Simulation summary

1. ordered Ga0.5Al1.5O3 (No. 44): HSE06 calculated E_gap 5.4 eV; vs measured: Ga0.5Al1.5O3 (alloy, R-3c): band gap 7.88 eV (film, XPS energy-loss onset)
2. K2Li13CuSi4O16 (No. 12): r2SCAN net magnetic moment μ 0.0 μB/atom
3. Cs3Ga2(NH3)(NH2)F8 (No. 1): HSE06 heat of formation -1.9 eV/atom
4. Y3CuSiSe7 (P63): r2SCAN ε_∞ (r2SCAN) 7.98
5. AlTiO3F (No. 84): HSE06 calculated smallest direct band-gap energy E_g,dir 4.01 eV
6. ScNiAs (No. 216): r2SCAN mean atomic volume 16 Å3/atom
7. ordered KNaBa0.5Sr0.5O2 (No. 164): r2SCAN G 22 GPa, Young's modulus E 56 GPa
8. Dy5Mo(BO3)6 (No. 147): r2SCAN (remark: 4f moments left out) maximum local magnetic moment 1.78 Bohr magnetons, volume magnetization μ_0M 0.00 T, energy of the lowest non-ferromagnetic order relative to the ferromagnetic state -2.7 meV per magnetic atom